First-principles data

crystal  symmetry  case  functional  result  expt.
β-Si3N4  P63/m  started as P63  DFT (PBE)  density 3.104 g/cm³; mean distance to the nearest neighbour 1.750 Å; lattice constant a 7.686 Å; lattice constant c 2.934 Å; shortest distance from Si to another atom 1.748 Å  density = 3190 kg/m³ (β, theoretical pore-free density), a = 7.601, c = 2.906 Å (200 K, diffraction)
YSc2N3  C2/m  -  DFT (PBE)  density 4.857 g/cm³; mean distance to the nearest neighbour 2.311 Å  -